Calculated properties

InAl2NAs2 (space group Cm) / SevenNet-0 (machine-learned potential) (remark: doubtful: it relaxed to a cell whose proportions differ from the given one's by over 8%) / formation energy: -0.4 eV/atom
Ni2In3 (space group P-3m1) / DFT-HSE06 / formation energy: -0.3 eV/atom; vs experimental value: formation enthalpy = -104 kJ/mol (at 298 K)
BiIn₄P₃ (space group P-43m, cubic) / DFT-r2SCAN / volume: 29 Å³/atom
RuNi5Sn2 (space group I4/mmm) / MS0 / density of states within about 0.2 eV of the Fermi level: 0.433 states/eV per atom / spin polarisation near the Fermi level: -27.84 % / largest spin moment on one atom: 0.580 μB